DFT results

When SrPdAg4 [Cmmm] is calculated with r2SCAN, the volume is 20.9 A^3/atom. When LiLu3SiS7 [#173] is calculated with r2SCAN+rVV10, the volume is 18.9 A^3/atom. We ran r2SCAN+rVV10 on AuI2Br [#113] (NSP calculation) and found that its volume is 34.3 A^3/atom. We ran r2SCAN+rVV10 on Be(N3)Br [C2/c] and found that its volume is 16.8 A^3/atom. We ran r2SCAN on K3B6O10Cl [R3m] and found that its volume is 13.0 A^3/atom. When K3B6O10Cl (R3m) is measured, the volume is 12.91 Å³/atom (293 K, diffraction). When PtTe [P-3m1] is calculated with r2SCAN+rVV10, the volume is 25.8 A^3/atom. In experiments on PtTe (P63/mmc), the volume is 19.93 Å³/atom (diffraction). When K3AlBiAs [#26] is calculated with r2SCAN, the volume is 31.3 A^3/atom. When Ga2O2Se [Cmc21] is calculated with r2SCAN+D4, the volume is 16.4 A^3/atom.